DFT results

Formula; Space group; System; Method; Remark; Result; measured
aluminum orthovanadate (AlVO4); Cmcm, orthorhombic; NSP calculation; DFT (r2SCAN); -; "density 3.65 g/cm3; cohesive energy of the solid 6.11 eV/atom"; -
Sc3Ga2; Immm, orthorhombic; -; DFT (r2SCAN); -; enthalpy of formation -0.56 eV/atom; -
ZnGaSi2P4; P1; -; r2SCAN+rVV10; -; enthalpy of formation -0.35 eV/atom; -
OsSbSe; Pbca, orthorhombic; -; r2SCAN+rVV10; -; volume 19.6 A^3/atom; -
TiGeRuO6; P2_1, monoclinic; -; DFT (r2SCAN); -; decomposition energy (negative if stable) 11 meV atom⁻¹; -
Hg2ZnO3; P6_3/mmc, hexagonal; -; r2SCAN+rVV10; -; "density 11.45 g/cm3; decomposition energy (negative if stable) 191 meV atom⁻¹; cohesive energy of the solid 2.62 eV/atom; Fermi-level density of states 0.11 per eV per atom"; -
Nb3V2Ge; Cmmm, orthorhombic; -; DFT (r2SCAN); -; net spin moment 0.00 Bohr magnetons per atom; -
BaZnW2Te6; P1, triclinic; -; DFT (r2SCAN); -; volume 32.2 A^3/atom; -
BiSnGeO5; P2_1, monoclinic; -; r2SCAN+rVV10; -; computed min. direct gap 3.04 eV; -
SrCaAgF5; Pna2_1, orthorhombic; -; DFT (r2SCAN); -; enthalpy of formation -3.43 eV/atom; -
Mo4NH2(0 1 0); Pbam, orthorhombic; -; DFT (r2SCAN); -; surface energy 2.50 J m-2; -
MgBeSe2; I-42d, tetragonal; -; DFT (r2SCAN); -; volume 21.3 A^3/atom; -
LiZnIn3Bi4(1 1 1); P-43m, cubic; -; r2SCAN+rVV10; -; surface energy 0.55 J m-2; -
Gd3Ni2Pb; Cmcm, orthorhombic; -; DFT (r2SCAN); -; net spin moment 3.79 Bohr magnetons per atom; -
Mg7VO8; R-3m, rhombohedral; -; r2SCAN+U; -; "largest local moment 2.17 μ_B; saturation magnetization 0.00 T; lowest energy among non-FM spin configurations, referenced to FM -291 meV per magnetic atom"; -
TiPt3Sb5; P2_1/c, monoclinic; -; r2SCAN+rVV10; the magnetic order is undecided; "largest local moment 0.46 μ_B; saturation magnetization 0.00 T; abs(P(EF)) 0.00 %; lowest energy among non-FM spin configurations, referenced to FM -1 meV per magnetic atom"; -
CsFeMoO5; P3_1, trigonal; -; DFT (r2SCAN); -; enthalpy of formation -2.02 eV/atom; -
BaCo3N2; P-3m1; -; DFT-PBEsol; -; enthalpy of formation -0.10 eV/atom; -
Ti3Fe4Ge; Im-3m, cubic; -; DFT-PBEsol; -; enthalpy of formation -0.48 eV/atom; -
GaTaO3; R3m, rhombohedral; -; DFT (r2SCAN); -; "density 7.74 g/cm3; cohesive energy of the solid 6.13 eV/atom"; -
ferrous sulfide (FeS); P4/nmm, tetragonal; -; DFT-PBEsol; -; volume 16.0 A^3/atom; volume = 16.98 Å³/atom (diffraction)
PbOs2O6; P-31m, trigonal; -; DFT (r2SCAN); -; "density 9.03 g/cm3; decomposition energy (negative if stable) 45 meV atom⁻¹; cohesive energy of the solid 5.18 eV/atom"; -
GeSb2Se6; P-1, triclinic; -; r2SCAN+rVV10; -; net spin moment 0.00 Bohr magnetons per atom; -
Ru8Si7As; Pm-3m; -; DFT (r2SCAN); -; net spin moment 0.00 Bohr magnetons per atom; -